When tetragonal Pb2TlMn2As2 in No. 107 is calculated with r2SCAN, the calculated bandgap is 0.00 eV.

We ran r2SCAN on hexagonal OsLi in No. 187 and found that its magnetic moment per atom is 0.00 Bohr magnetons per atom.

We ran r2SCAN on hexagonal Sn3Ag2RhLu3 in No. 189 and found that its magnetic moment per atom is 0.00 Bohr magnetons per atom.

We ran PBE on CuO in I4/mmm (no spin) and found that its volume per atom is 11.9 A^3/atom. Experiment gives CuO (C2/c) a volume of 9.85 Å³/atom (diffraction).

We ran PET-MAD, harmonic (on a structure that the potential relaxed and DFT didn't) on Rb2C6I in P-3m1 and found that its frequency of the softest zone-centre optic mode with a machine-learning interatomic potential (negative when imaginary) is 7 cm⁻¹, its ω_max(Γ) (MLIP, no LO-TO splitting) is 1121 cm⁻¹, its MLIP-predicted frequency of the softest cell-doubling mode (negative for an unstable mode) is 6 cm⁻¹, its wavenumber of the largest imaginary mode from a machine-learned force field (written as negative, 0 if absent) is 0 cm⁻¹, its highest phonon wavenumber calculated with a machine-learning force field is 1192 cm⁻¹ and its MLIP-predicted mean phonon wavenumber is 512 cm⁻¹.

We ran r2SCAN+D4 on orthorhombic Sb2OS2 (antimony oxysulfide) in No. 59 and found that its formation enthalpy is -0.60 eV atom⁻¹.

When triclinic LiSiBO4 in No. 1 is calculated with HSE06 with spin-orbit coupling, the difference between the direct and fundamental band gaps (HSE06+SOC) is 0.13 eV and the spin–orbit lowering of the HSE06 gap E_g is 0.00 eV.

When SrCa2CdPb2 in P-3m1 is calculated with r2SCAN, the formation enthalpy is -0.59 eV atom⁻¹.

When tetragonal RuMg8Gd in No. 123 is calculated with PBE, the formation enthalpy is -0.04 eV atom⁻¹.

When GdHO in Pnma is calculated with PBE, the density is 7.53 g cm⁻³, the formation energy with respect to competing phases is 41 meV atom⁻¹ and the cohesive energy (E_coh) is 5.20 eV atom⁻¹.

When Sr2VSiO6 in Fm-3m (no spin) is calculated with r2SCAN, the volume per atom is 10.5 A^3/atom.

We ran r2SCAN+U on monoclinic Fe3MnBaO7 in No. 9 and found that its maximum local moment m_max is 3.92 Bohr magnetons, its saturation magnetic polarisation J_s is 0.00 T and its energy of the lowest non-ferromagnetic order relative to the ferromagnetic state is -240 meV per magnetic atom.

We ran HSEsol on cubic ordered Mg0.75Zn0.25Se in No. 215 and found that its calculated smallest direct band-gap energy E_g,dir is 3.14 eV, its density is 3.78 g cm⁻³ and its formation energy with respect to competing phases is 34 meV atom⁻¹.

When PdAgCd2 in P4/mmm is calculated with r2SCAN, the volume per atom is 17.8 A^3/atom.

When tetragonal Ni3Li2P3 in No. 129 is calculated with r2SCAN, the volume per atom is 12.9 A^3/atom.

We ran r2SCAN+U+rVV10 on triclinic FeRb2I4 in No. 2 and found that its formation enthalpy is -1.17 eV atom⁻¹.